First-principles data

- NaB₅C in #99, temperature: 300: Boltzmann equation in PET-MAD, on a structure that the potential relaxed and DFT didn't wave-like tunneling fraction of κL at room temperature from the Boltzmann transport equation with a machine learning potential 2.72 %, proportion of heat-carrying phonon scattering due to 4-phonon interactions at room temperature (Peierls-Boltzmann equation, machine-learning force field) 16.3 %, MFP below which phonons contribute 50% of κ_lat at room temperature (ML potential, BTE) 14.6 nm, κph(300 K) along a from Boltzmann transport with a machine-learned force field 15.41 W m⁻¹ K⁻¹, κL along b at room temperature (BTE, MLIP) 15.41 W m⁻¹ K⁻¹, c-axis phonon thermal conductivity κph at room temperature (Boltzmann transport equation, MLFF) 17.28 W m⁻¹ K⁻¹
- KZnCrO₄F in #33: r2SCAN K0 45 GPa
- Cd₂Te₃I₂Br₂ in #11: r2SCAN+D4 K0 17 GPa
- Sm₇ScMo₆O₃₀ in #148: r2SCAN+U enthalpy of formation -2.92 eV/atom
- Hg₂BeTe₃ in #9: r2SCAN computed lowest direct bandgap 0.70 eV
- Fe4As2O9 in Pbam: r2SCAN+U G 46 GPa, Young's modulus (Y) 119 GPa
- LiNbN₂ in #141: r2SCAN ρ_calc 5.28 g/cm3, cohesive energy (E_coh) 5.52 eV/atom, density of states at the Fermi level 0.016 per eV per atom
- Si₇As₅ in #10: r2SCAN, harmonic lowest zone-center optical phonon frequency from r2SCAN (imaginary modes shown as negative) 37 1/cm, frequency of the top phonon branch at Γ at the r2SCAN level, ignoring LO-TO splitting 519 1/cm, lowest wavenumber of the cell-doubling phonons calculated with r2SCAN (negative if imaginary) -14 1/cm, r2SCAN most negative phonon frequency (0 if no imaginary modes) -14 1/cm, highest lattice vibrational frequency from the r2SCAN meta-GGA 519 1/cm
- ordered Sn₀.₅Si₀.₅O₂ in #14: r2SCAN ρ_calc 5.98 g/cm3, cohesive energy (E_coh) 5.49 eV/atom
- InMo3Re3Te8 in R3: r2SCAN+rVV10 ρ_calc 8.76 g/cm3, E_compound − E_competing phases 76 meV atom⁻¹, cohesive energy (E_coh) 4.50 eV/atom
- Hf₃Be₄C₅ in #166: r2SCAN ρ(300 K) for 8 nm × 8 nm wire from r2SCAN 38.3 micro-ohm cm
- Mn₃Fe₂As₂S in #139, double counting: fixed, bands: r2scan, kelvin: 600: r2SCAN+DMFT at 600 K with a fixed double counting relative resistivity variation (assumed scattering rate 1/τ → 0.1/τ) 2 %, DMFT power factor in the paramagnetic state at 600 K 1.1 μW/(cm K²), electronic contribution to the thermal conductivity of the paramagnetic phase at 600 K (DMFT) 5.2 W m⁻¹ K⁻¹
- DyTaN₂S in #156: r2SCAN volume 14.8 Å³ per atom
- La₃Au₃Sb₄ in #220: r2SCAN computed electronic band gap 0.76 eV [experiment: band gap = 0.15 eV (polycrystal, optical reflectivity)]
- Pt₂B in #194: PBEsol volume 12.5 Å³ per atom
- Mo2O in I41/amd, (103) surface: r2SCAN work function Φ 4.12 eV
- MnNiAl4 in P1: r2SCAN highest magnetic moment on any atom 2.57 μB, magnetization 0.00 T, absolute value of the spin polarization at EF 0.00 %, lowest energy among non-FM spin configurations, referenced to FM -110.8 meV per magnetic atom
- NbMo₂Al in #40: r2SCAN average interband ε2 from 800 to 2500 nm 60.5, mean absorption cross section per unit volume of a small sphere in water at wavelengths from 700 to 1350 nm 3.7 μm² per μm³, mean absorption cross section per unit volume of a small sphere in water at wavelengths from 400 to 700 nm 9.2 μm² per μm³
- MgWMoN4 in P2/m, temperature: 300, mass of: W, mass: 96.0: Boltzmann equation in r2SCAN, with W's mass set to 96 wave-like tunneling fraction of the lattice thermal conductivity at room temperature from the Boltzmann transport equation in r2SCAN with the mass of one element altered 0.40 %, Γ_4ph/Γ_total of heat-carrying phonons at room temperature (r2SCAN, BTE, mass of one element changed) 1.5 %, κ-weighted median phonon MFP at room temperature with mass substitution on one element (Boltzmann transport, r2SCAN meta-GGA) 128.6 nm, κph,a (300 K, r2SCAN BTE, modified mass for one atomic species) 89.24 W m⁻¹ K⁻¹, κl,b (300 K, BTE, r2SCAN, mass substitution on one element) 97.35 W m⁻¹ K⁻¹, phonon thermal conductivity in the c direction at room temperature from the BTE with r2SCAN force constants and one element assigned a different mass 39.64 W m⁻¹ K⁻¹
- SrBiO2I in Cmcm: r2SCAN enthalpy of formation -2.02 eV/atom
- aluminum diboride in #191: isotropic Eliashberg theory in PBEsol isotropic Migdal–Eliashberg critical temperature 1.4 K
- LaGeTaO₆ in #149: r2SCAN G 60 GPa, Young's modulus (Y) 158 GPa
- Ta₇Re₄B₄ in #71, (141) facet: r2SCAN γ_surf 3.51 J m⁻²
- KBeP in #62: HSE06 computed lowest direct bandgap 2.95 eV
- ThZrTe₆ in #6: r2SCAN+D4 ρ_calc 6.78 g/cm3, E_compound − E_competing phases 38 meV atom⁻¹
- LiIn₂Al₃S₈ in #160: G₀W₀@r2SCAN (with r2SCAN's spin-orbit coupling added) computed lowest direct energy gap at the G0W0 level including spin–orbit interaction 2.65 eV, computed Eg,dir − Eg (G0W0+SOC) 0.08 eV
- Bi₃S₄ in #166: r2SCAN, from the Fermi surface average plasma frequency ωp 2.87 eV
- YSc₂Zr₂N₅ in #166, spin-orbit: if heavy: r2SCAN with the coupling to phonons Sommerfeld coefficient γ (r2SCAN, SOC-corrected where applicable) 6.57 mJ/(mol K²)
- 1T-SnSe2 in P-3m1: MPB, on r2SCAN+rVV10 with the gap of HSE06 minimum waveguide pitch (two guides, λ = 1550 nm) 1147 nm
- NaAgTa2O6 in R3: TASK computed electronic band gap 3.01 eV
- HfTaCAs in #186: r2SCAN G 139 GPa, Young's modulus (Y) 340 GPa
- Ni2Zn2Ga in P-3m1, spin-orbit: if heavy: phonons alone in r2SCAN, at 300 K intrinsic (phonon-limited) resistivity ρ at room temperature 10.78 micro-ohm cm, electron mean free path λ at room temperature (r2SCAN, with any SOC correction) 7.6 nm